With EAM (force field), we obtain for Ta2Co (space group I4/mcm) a volume of 16 Å³/atom. In experiments on it, the volume is 15.49 Å³/atom (diffraction).
Calculations on Ga2Ag2Ir2TiHf (space group P-4m2) with DFT (PBEsol) yield a volume of 16 Å³/atom.
Calculations on LaCoPoO6 (space group P312) with DFT (PBEsol) yield a volume of 13 Å³/atom.
Calculations on GaB2P2Sb (space group P3m1) (at 20 GPa) with SevenNet-l3i5 (machine-learned potential) yield a volume of 14 Å³/atom.
Calculations on Rb2K2SrCa3Sb4 (space group Fmm2) with DFT (r2SCAN) yield a volume of 41 Å³/atom.
Calculations on FeBi3O (space group Pm-3m) with TPSS (remark: not the ground state) yield a volume of 23 Å³/atom.
With DFT (LDA), we obtain for InLiNa2Cl6 (space group R3) a volume of 23 Å³/atom.
With hybrid DFT (HSE06), we obtain for K2RbTeF (space group P4/mmm) a volume of 31 Å³/atom.